First-principles data

δ1-molybdenum mononitride, ε_biax = -1.5% in the (0001) plane by PBE -> volume 10 Å³ per atom [lab value: unstrained MoN (P63mc): volume = 10.01 Å³/atom (diffraction)]
InGaPAs (space group No. 8), ε_biax = -0.75% in the (001) plane by PBE -> volume 25 Å³ per atom
tausonite (strontium titanium oxide), at a pressure of 4 GPa by PBE (remark: doubtful) -> hole mass (harmonic mean over directions) 1.104 m_e
Nb2SC MAX phase by MACE-MPA-0 (machine-learned potential) -> formation energy -0.8 eV per atom
Zr6BiSb (space group No. 187) by PET-OMat-S (machine-learned potential) -> volume 23 Å³ per atom
Zn3SiO5 (space group P4/nmm), -0.5% biaxial strain in the (001) plane by PBE0@PBE -> computed smallest direct gap 4.219 eV
NiCu4 (space group No. 12), ε_biax = -0.5% in the (100) plane by LDA -> longest distance from Ni to its first shell of neighbours 2.474 Å, strain normal to the (100) plane 0.489 %
Ti2ZrC3 (space group No. 164) by PET-MAD-S 1.6 (machine-learned potential) -> formation energy -1.0 eV per atom
MoSSe (space group No. 187) by PW91 -> computed band gap 0.7 eV [lab value: MoSSe (P3m1): band gap = 1.96 eV (film, 1 layer, 13 K, scanning tunnelling spectroscopy)]
MgZnGa4O8 (space group No. 216) by PBE -> mean electron effective mass 0.26 electron masses
SrHoNiAs2 (space group No. 36) by PBE -> formation energy -1.0 eV per atom
ScInN2 (space group No. 166) by r2SCAN -> volume 12 Å³ per atom
wurtzite AlAs (space group P63mc) by revTPSS -> computed smallest direct gap 1.971 eV [lab value: AlAs (zincblende, F-43m): smallest direct gap = 3.14 eV (300 K, transmission)]
MgZn5Se3Te3 (space group No. 156) by PET-OMat-S (machine-learned potential) -> shear modulus (Hill average) 20.21 GPa, Young's modulus (Hill average) 52.73 GPa, elastic constant C11 75.32 GPa, elastic constant C12 34.81 GPa, elastic constant C13 24.15 GPa, elastic constant C33 88.40 GPa
HfTeF2 (space group No. 123) by RPBE -> elastic constant C44 21.19 GPa, Poisson's ratio (Hill average) 0.285, longitudinal speed of sound in a polycrystal 4.608 km/s, transverse speed of sound in a polycrystal 2.527 km/s, elastic Debye temperature 287.8 K
CaMnSe3 (space group No. 87) by SevenNet-l3i5 (machine-learned potential) (remark: not the ground state; doubtful: it relaxed to a cell whose proportions differ from the given one's by over 8%) -> lowest optical phonon at the zone centre (negative if imaginary) -50.48 cm⁻¹
In3AlGa2P3As3 (space group No. 159) by PBE -> bulk modulus 56 GPa
In2GaAlAs4 (space group No. 25) by PBE+D4 -> volume 25 Å³ per atom
ZrNbF6 (space group No. 225), ε_biax = +0.5% in the (111) plane by PBE -> density of states within about 0.2 eV of the Fermi level 1.089 states/eV per atom, energy relative to the unstrained cell 0.031 meV/atom, mean in-plane stress, positive in tension 0.109 GPa
L12 Cu3Ag (space group Pm-3m) by r2SCAN -> formation energy 0.1 eV per atom
BeZnSeTe (space group No. 156), ε_biax = +1.5% in the (0001) plane by MACE-MPA-0 (machine-learned potential) -> volume 24 Å³ per atom
YMn2O4 (space group No. 88) by r2SCAN+rVV10 (remark: not the ground state) -> largest spin moment on one atom 3.334 μB
InCuAl2O4 (space group P-6m2), on the lattice of InCuGa2O4 by PBE -> lowest optical phonon at the zone centre (negative if imaginary) 55.85 cm⁻¹
Li2Ga2SiGe3O12 (space group No. 1) by MACE-MPA-0 (machine-learned potential) (remark: without LO-TO splitting) -> highest zone-center phonon frequency 961 cm⁻¹
BaCoNiF6 (space group No. 9) by PBE+U -> net magnetic moment 0.1 μB per atom
Bi2Se (space group No. 164) by r2SCAN -> volume 32 Å³ per atom
BiPb2TaO6 (space group Fm-3m) by PBE -> computed smallest direct gap 0.816 eV
In2PAs (space group No. 115) by PBE (remark: without LO-TO splitting) -> highest zone-center phonon frequency 281 cm⁻¹
NdO (space group Fm-3m) by rSCAN -> net magnetic moment 1.8 μB per atom
WMo2 (space group Fmmm) by PBEsol -> volume 15 Å³ per atom
ScSbSe2Te (space group No. 160), +2.25% uniaxial deformation along [1-100], cell otherwise fixed by r2SCAN+rVV10 -> hole mass (harmonic mean over directions) 0.288 m_e, energy relative to the unstrained cell 3.402 meV/atom, uniaxial stress, positive in tension 1.780 GPa
RbOH (space group P21/m), +0.75% biaxial strain in the (010) plane by PBEsol -> lattice constant a 4.181 Å, lattice constant b 4.100 Å, lattice constant c 6.004 Å, density 3.416 g/cm³, mean distance to the nearest neighbour 1.573 Å [lab value: unstrained RbOH (P21/m): density = 3.2 g/cm³ (298 K)]